First-principles data

According to EAM (force field), Al5CuTaW in P4/mmm (remark: without LO-TO splitting) has a highest-frequency Γ mode without LO–TO splitting of 302 cm^-1.
At the DFT-PBEsol level, fluorite CdF2 (remark: without LO-TO splitting) shows a highest-frequency Γ mode without LO–TO splitting of 303 cm^-1. Experimentally, it has a highest zone-centre phonon of 315 cm⁻¹ (300 K, Raman scattering).
According to DFT-PBEsol, NaCl-type MgSe (+5.4% shear strain between [110] and [001]) (remark: without LO-TO splitting) has a highest-frequency Γ mode without LO–TO splitting of 190 cm^-1.
According to DFT-PBEsol, Al2BP3 in I-4m2 (remark: without LO-TO splitting) has a highest-frequency Γ mode without LO–TO splitting of 639 cm^-1.
At the DFT-PBEsol level, TiAgAl2 in P-6m2 (remark: without LO-TO splitting) shows a highest-frequency Γ mode without LO–TO splitting of 330 cm^-1.
At the DFT (LDA) level, zincblende SZn (remark: without LO-TO splitting) shows a highest-frequency Γ mode without LO–TO splitting of 293 cm^-1. When it is measured, the highest zone-centre phonon is 277 cm⁻¹ (Raman scattering at room temperature).
According to DFT-PBEsol, NbTaC2 in P4/nmm (remark: without LO-TO splitting) has a highest-frequency Γ mode without LO–TO splitting of 637 cm^-1.
According to DFT-PBEsol, ordered Sc0.5In0.5N in R-3m (remark: without LO-TO splitting) has a highest-frequency Γ mode without LO–TO splitting of 582 cm^-1.
At the DFT-PBEsol level, Co2ZrSi2 in I4/mmm (remark: without LO-TO splitting) shows a highest-frequency Γ mode without LO–TO splitting of 514 cm^-1.
According to DFT-PBEsol, N2SZr2 in P-3m1 (at 4 GPa) (remark: without LO-TO splitting) has a highest-frequency Γ mode without LO–TO splitting of 610 cm^-1.
At the DFT-PBEsol level, Si2Sr in P6/mmm (remark: without LO-TO splitting) shows a highest-frequency Γ mode without LO–TO splitting of 417 cm^-1.
At the DFT-PBEsol level, cubic NZr (at 10 GPa) (remark: without LO-TO splitting) shows a highest-frequency Γ mode without LO–TO splitting of 536 cm^-1.
According to PET-OMAD-S (machine-learned potential), GeMgN2 in I-42d (remark: without LO-TO splitting) has a highest-frequency Γ mode without LO–TO splitting of 726 cm^-1.
At the DFT-PBEsol level, defect chalcopyrite Ga2HgTe4 (remark: without LO-TO splitting) shows a highest-frequency Γ mode without LO–TO splitting of 216 cm^-1.
According to PET-OMAD-S (machine-learned potential), As2O6Pb in P-31m (on the lattice of PbSb2O6) (remark: without LO-TO splitting) has a highest-frequency Γ mode without LO–TO splitting of 640 cm^-1.
At the RPBE level, ε-TiH2 in I4/mmm (+3.38% shear strain between [001] and [110]) (remark: without LO-TO splitting) shows a highest-frequency Γ mode without LO–TO splitting of 1332 cm^-1.
According to DFT-PBEsol, vacancy-ordered double perovskite Cs2HfI6 (remark: without LO-TO splitting) has a highest-frequency Γ mode without LO–TO splitting of 151 cm^-1.
According to DFT-PBEsol, alpha-AlLiO2 in R-3m (remark: without LO-TO splitting) has a highest-frequency Γ mode without LO–TO splitting of 714 cm^-1.
According to PET-OMAD-S (machine-learned potential), geikielite (MgO3Ti) (remark: without LO-TO splitting) has a highest-frequency Γ mode without LO–TO splitting of 696 cm^-1. As measured, it has a highest zone-centre phonon of 714 cm⁻¹ (powder, 293 K, Raman spectroscopy).
At the DFT-PBEsol level, BaGaHSn in P3m1 (remark: without LO-TO splitting) shows a highest-frequency Γ mode without LO–TO splitting of 1173 cm^-1.
At the PET-OMat-S (machine-learned potential) level, HfTi3N2 in Amm2 (remark: without LO-TO splitting) shows a highest-frequency Γ mode without LO–TO splitting of 582 cm^-1.
According to DFT-PBEsol, RhTe2 in Pa-3 (remark: without LO-TO splitting) has a highest-frequency Γ mode without LO–TO splitting of 202 cm^-1.
At the DFT-PBEsol level, PtTi3 in Pm-3n (remark: without LO-TO splitting) shows a highest-frequency Γ mode without LO–TO splitting of 313 cm^-1.
At the EAM (force field) level, β-MgPd3 in Pm-3m (remark: without LO-TO splitting) shows a highest-frequency Γ mode without LO–TO splitting of 345 cm^-1.
According to DFT-PBEsol, antiperovskite CInTi3 (on the lattice of Ti3AlC) (remark: without LO-TO splitting) has a highest-frequency Γ mode without LO–TO splitting of 706 cm^-1.
At the DFT-PBEsol level, CaMg2Sb2 in P-3m1 (-0.5% biaxial strain in the (0001) plane) (remark: without LO-TO splitting) shows a highest-frequency Γ mode without LO–TO splitting of 245 cm^-1.
According to DFT-PBEsol, ordered Sc0.5Al0.5N in R-3m (remark: without LO-TO splitting) has a highest-frequency Γ mode without LO–TO splitting of 681 cm^-1.
According to DFT-PBEsol, L21 AlNbRu2 (at 6 GPa) (remark: without LO-TO splitting) has a highest-frequency Γ mode without LO–TO splitting of 322 cm^-1.
At the PET-OMat-S (machine-learned potential) level, Al2C2Ca in P-3m1 (remark: without LO-TO splitting) shows a highest-frequency Γ mode without LO–TO splitting of 570 cm^-1.
According to DFT-PBE, hcp Ti (-0.8% biaxial strain in the (0001) plane) (remark: without LO-TO splitting) has a highest-frequency Γ mode without LO–TO splitting of 175 cm^-1.
At the DFT-r2SCAN level, AgAu2Sn in P-6m2 (remark: without LO-TO splitting) shows a highest-frequency Γ mode without LO–TO splitting of 146 cm^-1.
According to DFT-PBE, Al2Ni in P-3m1 (remark: without LO-TO splitting) has a highest-frequency Γ mode without LO–TO splitting of 350 cm^-1.